First-principles data

Task: estimate the RPBE result for bcc Ti.
Answer: D(E) averaged from about 0.2 eV below to about 0.2 eV above EF 2.158 states/eV per atom and avg. Fermi velocity vF 3.101 10⁵ m/s

Q: What does r²SCAN give for ZrTiSi₂ (Pmn2₁, No. 31) (biaxially strained by -2% in the (010) plane)?
A: The D(E) averaged from about 0.2 eV below to about 0.2 eV above EF is 0.287 states/eV per atom.

Q: What does r²SCAN give for Sr₂TiRuO₆ (P4/mmm, No. 123) (+2.4% biaxial (100) strain at constant perpendicular cell length)?
A: The D(E) averaged from about 0.2 eV below to about 0.2 eV above EF is 0.137 states/eV per atom, the spin polarization around the Fermi energy is -86.28 %, the largest local magnetic moment (spin contribution) is 1.432 μB, the strain energy is 18.01 meV per atom and the average in-plane normal stress (+ tensile, − compressive) is 9.718 GPa.

Q: What does LDA give for Zr2TiPtSi4 (Pm) (remark: doubtful: the average over energy may be far from the value at the Fermi level itself, and can even change the other way)?
A: The D(E) averaged from about 0.2 eV below to about 0.2 eV above EF is 0.469 states/eV per atom.

Task: estimate the r²SCAN result for FeCo2 (P-6m2) (+2.4% biaxial strain in the (0001) plane).
Answer: D(E) averaged from about 0.2 eV below to about 0.2 eV above EF 1.159 states/eV per atom, spin polarization around the Fermi energy -78.12 % and largest local magnetic moment (spin contribution) 2.690 μB

Task: estimate the PBEsol result for CoCuSn₂ (P-3m1, No. 164) (-2.4% biaxial (11-20) strain at constant perpendicular cell length).
Answer: D(E) averaged from about 0.2 eV below to about 0.2 eV above EF 0.581 states/eV per atom, avg. Fermi velocity vF 5.869 10⁵ m/s and strain energy 18.48 meV per atom

Q: What does r²SCAN give for ScTaNb₂Mn₂ (Imm2, No. 44) (biaxially strained by -3% in the (001) plane)?
A: The D(E) averaged from about 0.2 eV below to about 0.2 eV above EF is 0.619 states/eV per atom.

Q: What does PBEsol give for HfTiN₂ (P4/mmm, No. 123)?
A: The D(E) averaged from about 0.2 eV below to about 0.2 eV above EF is 0.391 states/eV per atom and the avg. Fermi velocity vF is 7.655 10⁵ m/s.

Q: What does LDA give for WReS₄ (P-6m2, No. 187)?
A: The D(E) averaged from about 0.2 eV below to about 0.2 eV above EF is 0.540 states/eV per atom.

Task: estimate the RPBE result for HfSe₂ (Fm-3m, No. 225).
Answer: D(E) averaged from about 0.2 eV below to about 0.2 eV above EF 0.268 states/eV per atom and avg. Fermi velocity vF 5.214 10⁵ m/s

Q: What does RPBE give for LiB (P6₃/mmc, No. 194)?
A: The D(E) averaged from about 0.2 eV below to about 0.2 eV above EF is 0.149 states/eV per atom.

Experimentally, ScB2 (P6/mmm) has a Young's modulus of 480 GPa (experiment quoted from Levchenko et al.).
Q: What does rev-vdW-DF2 give for AlB2-type ScB₂?
A: The D(E) averaged from about 0.2 eV below to about 0.2 eV above EF is 0.309 states/eV per atom, the avg. Fermi velocity vF is 5.935 10⁵ m/s, the Voigt–Reuss–Hill shear modulus is 196.5 GPa, the modulus of elasticity (Hill average) is 439.7 GPa, the elastic stiffness coefficient c11 is 495.5 GPa and the elastic stiffness coefficient c12 is 46.97 GPa.

Task: estimate the LDA (VWN) result for Pb₃SiSe (P3m1, No. 156).
Answer: D(E) averaged from about 0.2 eV below to about 0.2 eV above EF 0.367 states/eV per atom

Q: What does PBEsol give for HfMo₂Cr (P2/m, No. 10) ([010]–[100] shear strain: +1.12%)?
A: The D(E) averaged from about 0.2 eV below to about 0.2 eV above EF is 0.847 states/eV per atom, the avg. Fermi velocity vF is 4.427 10⁵ m/s, the strain energy is 0.475 meV per atom and the shear stress is 0.903 GPa.

Task: estimate the LDA result for MoMnP2 (P-3m1).
Answer: D(E) averaged from about 0.2 eV below to about 0.2 eV above EF 0.468 states/eV per atom, avg. Fermi velocity vF 4.042 10⁵ m/s, spin polarization around the Fermi energy -4.14 % and largest local magnetic moment (spin contribution) 1.686 μB

Task: estimate the LDA result for Ag₃In (P-3m1, No. 164) (biaxially strained by -2.4% in the (0001) plane) (remark: doubtful).
Answer: D(E) averaged from about 0.2 eV below to about 0.2 eV above EF 0.258 states/eV per atom and avg. Fermi velocity vF 12.14 10⁵ m/s

Task: estimate the rSCAN result for Li₂Ag₄O₃ (P-3m1, No. 164) (external pressure of 4 GPa).
Answer: D(E) averaged from about 0.2 eV below to about 0.2 eV above EF 0.436 states/eV per atom

Task: estimate the r²SCAN result for WGeO4 (P4/mmm).
Answer: D(E) averaged from about 0.2 eV below to about 0.2 eV above EF 0.542 states/eV per atom

Q: What does PW91 give for an isolated sheet of Ge₂Sb₂Te (remark: doubtful)?
A: The D(E) averaged from about 0.2 eV below to about 0.2 eV above EF is 0.499 states/eV per atom.

When ThCr2Si2 (I4/mmm) is measured, the ordered moment is 1.2 μB (for Cr, give or take 0.15, at 1.5 K, by neutron diffraction, on a powder).
Task: estimate the PBEsol result for ThCr2Si2 (I4/mmm) (+1% biaxial strain in the (001) plane).
Answer: D(E) averaged from about 0.2 eV below to about 0.2 eV above EF 0.791 states/eV per atom, largest local magnetic moment (spin contribution) 2.087 μB, strain energy 1.178 meV per atom and average in-plane normal stress (+ tensile, − compressive) 1.628 GPa

Q: What does vdW-DF-cx give for Zr₂S₃Se (P3m1, No. 156) (remark: doubtful)?
A: The D(E) averaged from about 0.2 eV below to about 0.2 eV above EF is 0.178 states/eV per atom.

Q: What does PBEsol give for ZrTiSe4 (P2/m) (+2.4% biaxial strain in the (100) plane, other dimensions held)?
A: The D(E) averaged from about 0.2 eV below to about 0.2 eV above EF is 0.143 states/eV per atom.

Q: What does PW91+U give for Sr₂GaMnO₅F (Pmmm, No. 47) (remark: not the ground state; doubtful)?
A: The D(E) averaged from about 0.2 eV below to about 0.2 eV above EF is 0.107 states/eV per atom and the spin polarization around the Fermi energy is 18.91 %.

Task: estimate the PBEsol result for Pb2BiNbO6 (P4/mmm).
Answer: D(E) averaged from about 0.2 eV below to about 0.2 eV above EF 0.213 states/eV per atom